DFT results

Crystal; Symmetry; Case; Method; Remark; Volume [Å³/atom]; measured
manganese sulfide; Cmc21, #36; uniaxial strain ε = -2.25% along [100]; PBE; -; 20.5; unstrained MnS (F-43m): volume 21.95 Å³/atom (diffraction)
AlCuRu2; Pmn21, #31; under biaxial strain of +1.5% in the (001) plane; PET-OMAD-S (machine-learned potential); -; 13.2; -
MgZn2O3; P3m1; -0.75% biaxial strain in the (0001) plane; PBE+D3(BJ); -; 11.9; -
ordered Zr0.5Ti0.5H; Pm, #6; under biaxial strain of -1.5% in the (001) plane; PBE; -; 11.4; -
Fe3Ge; Pm-3m; -; LDA; -; 11.1; Fe3Ge (P63/mmc): volume 12.21 Å³/atom (diffraction)
L12 PtNi3; -; -; PBE; -; 12.2; -
rubidium hexafluoroarsenate; R-3, #148; -; SevenNet-l3i5 (machine-learned potential); -; 18.2; -
rubidium chloride; P63/mmc, #194; -; MS2; -; 44.8; RbCl (Fm-3m): volume 35.60 Å³/atom (diffraction)
ilmenite-type magnesium titanate; -; under biaxial strain of -2% in the (0001) plane; rigid-ion Morse (force field); -; 10.3; unstrained MgTiO3 (R-3): volume 10.26 Å³/atom (diffraction)
ordered W0.5Mo0.5; Cmmm, #65; uniaxial strain ε = -1.6% along [001]; AM05; -; 15.4; -
alpha-silicon nitride; -; under biaxial strain of -0.5% in the (0001) plane; PET-MAD-S 1.6 (machine-learned potential); -; 10.4; unstrained Si3N4 (P31c): volume 10.49 Å³/atom (diffraction)
GaScY2N4; P4mm, #99; -; PET-OMAD-S (machine-learned potential); -; 12.6; -
ordered Cd0.5Zn0.5O; P3m1, #156; under biaxial strain of +1.5% in the (0001) plane; PBE; -; 14.7; -
CoRu3AgCd3; P4mm; -; WC; doubtful; 15.7; -
tin dioxide; Fd-3m, #227; -; PBE; -; 29.5; SnO2 (P42/mnm): volume 11.91 Å³/atom (diffraction)
AlCoRuNb; P4mm, #99; under biaxial strain of -0.8% in the (001) plane; SevenNet-0 (machine-learned potential); doubtful: it relaxed to a cell whose proportions differ from the given one's by over 8%; 13.8; -
211 MAX phase vanadium aluminum carbide; -; uniaxial strain ε = +2% along [0001]; LDA; -; 11.6; -
Fe2OF3; Cmcm, #63; -; PET-OMat-S (machine-learned potential); not the ground state; 12.1; -
ZrSi4Ge5; I-4m2, #119; -; PET-OMAD-S (machine-learned potential); -; 22.5; -
NbZrBa2O6; P4/mmm, #123; -; r²SCAN; -; 14.3; -
ordered MoS1.5Se0.5; Imm2, #44; -; GFN1-xTB (tight binding); doubtful: it relaxed to a cell whose proportions differ from the given one's by over 8%; 18.5; -
CuAgCs2O2; C2/m, #12; -; PBE; -; 28.8; -
BiMnK; P4/nmm, #129; -; r²SCAN; -; 31.4; -
CdZnSeTe; P3m1; +3% biaxial strain in the (10-10) plane; Stillinger-Weber (force field); -; 29.1; -
rutile TiO2; P42/mnm; +1.5% biaxial strain in the (110) plane; Buckingham (force field); -; 10.4; unstrained TiO2 (P42/mnm): volume 10.38 Å³/atom (diffraction)
HfZrO4; Pmmn; -2% biaxial strain in the (001) plane; PBEsol; -; 10.6; -
Pt3Ti3Ge2Si; P3m1, #156; -; PET-OMat-S (machine-learned potential); -; 17.6; -
RuZrSr2O6; I4/m, #87; under biaxial strain of +2.4% in the (001) plane; MACE-MPA-0 (machine-learned potential); -; 13.9; -
Al2GaAs3; P3m1, #156; uniaxial strain ε = +0.8% along [1-100]; MS2; -; 23.1; -
ordered Hf0.5Ti0.5O2; P-4m2, #115; -; MACE-MPA-0 (machine-learned potential); -; 10.7; -
TiHfSr2O6; I4/m, #87; -; PBE+U; -; 13.2; -
Pd13Eu2Ba5; P-3m1, #164; -; PBE+U; -; 22.5; -